BiTeSe4 (P2/m, no. 10) | optB86b-vdW | cell volume per atom 27.5 Å3/atom
Ag4FeIr3(SO4)8 (C2/m), (001) surface | r²SCAN (remark: may be polar) | surface energy 0.76 J/m²
tetragonal spinel CuCr2O4 | r²SCAN+U | compression modulus 189 GPa; vs experimental value: bulk modulus = 152 GPa (powder, 300 K, diamond-cell X-ray diffraction in helium)
Ba4Cu5Ag (P21/m) | r²SCAN | shear modulus 13 GPa | elastic modulus 33 GPa
KTaSi2O7 (P4bm, no. 100) | derived from the study of a defect (r²SCAN, against HSE06's band edges), and from the study of self-trapping (r²SCAN, with the carrier's self-interaction removed) | energy cost of replacing a hole with a proton -1.36 eV
PbLu15Bi15PdO48 (R3, no. 146) | r²SCANh | calculated E_g^SOC 2.85 eV | mass density 9.37 g/cm³
Ag2WS4 (I-42m, no. 121), without spin polarization | r²SCAN+rVV10 | ΔE_f -0.34 eV atom⁻¹
2H-NbTe2 (0001) surface | r²SCAN+rVV10 | surface energy 0.21 J/m²
TiNb3Se2 (C2/m, no. 12) | r²SCAN | calculated bandgap 0.00 eV
Cu3Be2B3Te8 (Pc, no. 7) | HSE | calculated bandgap 1.70 eV
Li2CdGeO4 (Pmn21, no. 31), start: r²SCAN | G0W0@r²SCAN | lowest direct r2SCAN+G0W0 bandgap 5.24 eV | G₀W₀/r²SCAN gap difference E_g(direct) − E_g(fundamental) 0.18 eV
Cr5B4 (P42/mmc, no. 131) | r²SCAN | shear modulus 216 GPa | elastic modulus 495 GPa
La3PTe2 (Immm) | r²SCAN | net magnetic moment μ 0.00 μ_B/atom
CsThPd4Si2P2 (P4/mmm, no. 123) | r²SCAN | mass density 7.10 g/cm³ | E_hull (compound itself excluded from the hull) 164 meV atom⁻¹ | cohesive energy E_c 4.63 eV atom⁻¹ | N(E_F) 0.44 per eV per atom
La9C48O8 (P-3m1, no. 164) | r²SCAN+rVV10 | max. atomic moment 0.40 μB | magnetization 0.07 T | magnitude of the spin polarisation of the Fermi-level density of states 8 %
Bi24V2O41 (C2, no. 5) | r²SCAN | ΔE_f -1.45 eV atom⁻¹